First-principles data

compound	space group	case	theory	result	experimental value
alpha-MnS	Fm-3m	-	B3LYP	spin moment of Mn 4.41 μB	ordered moment 5 μB (α, for Mn, 4.2 K)
monoclinic Nd2Ti2O7	P2_1, No. 4	geometry optimized at the r²SCAN-D4 level	r²SCAN	electronic permittivity 5.09	-
Cr2SiO4	Fddd, No. 70	-	optB88-vdW	spin moment of Cr 2.63 μB	-
Li2In2SiS6	Cc, No. 9	-	GGA-PBE	energy of formation -0.88 eV per atom	-
BaMgF4	Cmc2_1, No. 36	-	GGA-PBEsol	electronic permittivity 2.34	-
MgNb2O6	Pbcn	-	HSEsol	computed band gap 5.30 eV	optical gap 4.2 eV (single crystal, 15 K, optical absorption edge)
orthorhombic I	-	-	PBE0	electronic permittivity 5.62	-
K3B6O10Cl	R3m, No. 160	-	LAK	volume 12.9 Å³ per atom	volume 12.99 Å³/atom (296 K, diffraction)
Zn2MoO4(TeO3)	P2_1, No. 4	-	GGA-PBEsol	volume 14.1 Å³ per atom	volume 14.14 Å³/atom (293 K, diffraction)
c-BAs	-	-	r2SCAN+D3	TO phonon at Γ 707 cm⁻¹	zone-centre TO phonon 695 cm⁻¹ (zinc blende, Raman scattering)
hcp Gd	P6_3/mmc, No. 194	-	vdW-DF-cx	elastic constant C33 75.6 GPa; elastic constant C44 20.6 GPa; elastic constant C66 24.2 GPa	C33 71.2 GPa (single crystal), C44 20.8 GPa (hexagonal, single crystal, 298 K)
half-Heusler TiPtSn	-	-	SCAN	energy of formation -1.11 eV per atom	-
Sc5Ga3	P6_3/mcm, No. 193	-	GGA-PBE	lattice constant c 5.949 Å	a = 8.067, c = 6.036 Å (Si3Mn5 type)
Rh2VSn	I4/mmm, No. 139	-	revPBE+D3	spin moment of V 1.06 μB	-
bixbyite-type Tl2O3	-	-	HSE	volume 14.7 Å³ per atom	volume 14.61 Å³/atom (diffraction)
L12 NbRh3	-	-	MS2	isotropic shear modulus 169 GPa; isotropic Young's modulus 422 GPa; isotropic Poisson's ratio 0.252; elastic constant C11 451 GPa; elastic constant C12 199 GPa; elastic constant C13 199 GPa	-